| Crystal | Space group | Case | Theory | Remark | Volume per atom [Å^3/atom] | measured |
|---|---|---|---|---|---|---|
| Ca2MgPbGe2 | P-4m2 | +2.4% biaxial strain in the (110) plane | revPBE | - | 30.9 | - |
| LiPtO6Cl | P312 | - | PET-OMAD-S (machine-learned potential) | - | 10.6 | - |
| PdCu3InBi | P-6m2 | at a pressure of 2 GPa | r2SCAN | - | 16.7 | - |
| ordered LiTa0.5Nb0.5O3 | R-3 | - | LDA | - | 10.3 | - |
| MnGeSeTe | R3m | - | PBE | not the ground state | 24.1 | - |
| RuCoSi4 | R-3m | at a pressure of 4 GPa | PET-OMat-S (machine-learned potential) | - | 13.7 | - |
| zinc blende aluminium antimonide | - | -1.6% strain applied along the [110] axis | PBE+D3(BJ) | - | 28.9 | unstrained AlSb (F-43m): volume = 28.86 Å³/atom (diffraction) |
| TiSiC2 | R3m | -1% uniaxial strain along [0001] | PET-OMat-S (machine-learned potential) | - | 11.9 | - |
| ordered ZnSe0.5Te0.5 | P1 | - | PET-OMat-S (machine-learned potential) | - | 26.6 | - |
| rock salt tin monoarsenide | Fm-3m | - | CHGNet 0.3.0 (machine-learned potential) | - | 24.8 | - |
| MnReS4 | P2/m | - | PET-OMat-S (machine-learned potential) | - | 15.2 | - |
| MnPtNiGe | F-43m | - | PBEsol | - | 13.3 | - |
| LT-TiPtGe | - | - | PBE | - | 17.9 | - |
| CrFeNi2 | Pmmm | +0.8% (001) biaxial strain | SevenNet-l3i5 (machine-learned potential) | - | 11.1 | - |
| CoAg | P-6m2 | -1% biaxial strain in the (11-20) plane | MACE-MPA-0 (machine-learned potential) | - | 14.6 | - |
| NbNi4Sn | F-43m | - | PBEsol | - | 12.8 | - |